Computed values

HSE06 gives PdAg₂O₂ [C2/m] an atomic volume of 14 Å³/atom. In the lab, PdAg2O2 (Immm) shows a volume of 13.56 Å³/atom (diffraction).
PET-OMat-S (machine-learned potential) gives Ni₅Fe [P4/mmm] an atomic volume of 11 Å³/atom.
r²SCAN gives cadmium monosulfide [R3m] an atomic volume of 25 Å³/atom. Experimentally, CdS (F-43m) has a volume of 24.81 Å³/atom (diffraction).
r²SCAN predicts that ordered Sr₀.₅Ca₀.₅MoO₄ [I-4] has an atomic volume of 14 Å³/atom.
r²SCAN gives La₂SrP [R3m] an atomic volume of 40 Å³/atom.
PET-OMat-S (machine-learned potential) predicts that CoFeLa₂CGe₂ [Cm] has an atomic volume of 18 Å³/atom.
r²SCAN gives CuBiSrS₂Te [Cmcm] an atomic volume of 27 Å³/atom.
PET-MAD-S 1.6 (machine-learned potential) predicts that Cu3Au-type Pt₃Mg has an atomic volume of 15 Å³/atom. In experiments on Pt3Mg (P4/mmm), the volume is 14.00 Å³/atom (diffraction).
WC predicts that In3GaAsPSb2 [Amm2] has an atomic volume of 29 Å³/atom.
HSE06 gives ZnCd2In3P3Se3 [Cm] an atomic volume of 26 Å³/atom.
PBEsol predicts that Ga₄YLaCa₂SiGe₃ [Cm] has an atomic volume of 22 Å³/atom.
r²SCAN predicts that Ga₂WNb₅ [P-4m2] has an atomic volume of 17 Å³/atom.
PBEsol gives Cs2BaCd2S4 [C2/m] an atomic volume of 31 Å³/atom.
PBEsol gives ordered UNI₀.₇₅Cl₀.₂₅ [I4mm] an atomic volume of 23 Å³/atom.
r²SCAN predicts that Al₂GaN₃ [I-4m2] has an atomic volume of 11 Å³/atom.
r²SCAN predicts that ordered MgHf₀.₅Ti₀.₅PN [P-1] has an atomic volume of 15 Å³/atom.